Computed values

r2SCAN gives zinc tin antimonide (I-42d) a unit cell dimension a of 6.326 Å and a cell length c of 12.63 Å. Experiment gives it a = 6.273, c = 12.546 Å (chalcopyrite, 298 K).

LDA gives B27 titanium monosilicide a unit cell dimension a of 6.408 Å, a b-axis lattice constant of 3.594 Å, a cell length c of 4.928 Å, a calculated density of 4.445 g/cm3, a mean distance to the closest neighbouring atom of 2.450 Å and a minimum distance between any two atoms of 2.377 Å. In experiments on it, a = 6.55, b = 3.64, c = 4.99 Å (published cell of synthetic TiSi, on the paper's own axes) and the density is 4.21 g/cm³ (X-ray).

PBEsol predicts that ordered PbS₀.₅Se₀.₅ (R-3m) has a unit cell dimension a of 4.246 Å and a cell length c of 20.78 Å.

PBEsol gives TaW2 (Fmmm) a unit cell dimension a of 3.179 Å, a b-axis lattice constant of 4.537 Å, a cell length c of 13.49 Å, a calculated density of 18.73 g/cm3, a mean distance to the closest neighbouring atom of 2.725 Å and a minimum distance between any two atoms of 2.702 Å.